With r²SCAN, we obtain for Sc₃IrZn₂ (space group P3̄m1, No. 164) a mean atomic volume of 17.6 Å³ per atom.
With r2SCAN+rVV10, we obtain for Ba₅Bi₃O (space group I4/mcm, No. 140) a mean atomic volume of 38.3 Å³ per atom.
Calculations on CuHg₂AlTe₄ (space group I4̄2m, No. 121) with r2SCAN+rVV10 yield a mean atomic volume of 30.6 Å³ per atom.
Calculations on ZrSi2O6 (space group C2/c) with r2SCANh yield a mean atomic volume of 12.8 Å³ per atom.
Measurements on CaV2O4 (Pnma) find a volume of 10.54 Å³/atom (diffraction). Calculations on CaV₂O₄ (space group Pnma, No. 62) with r²SCAN yield a mean atomic volume of 10.5 Å³ per atom.
Calculations on Y₂FeSbO₇ (space group Imma, No. 74) with r2SCAN+U yield a mean atomic volume of 12.2 Å³ per atom.
Calculations on SbAs₃Se₆ (space group P2₁/m, No. 11) with r2SCAN+rVV10 yield a mean atomic volume of 25.7 Å³ per atom.
With r2SCAN+rVV10, we obtain for ScSbTe (space group Pnma, No. 62) a mean atomic volume of 25.3 Å³ per atom.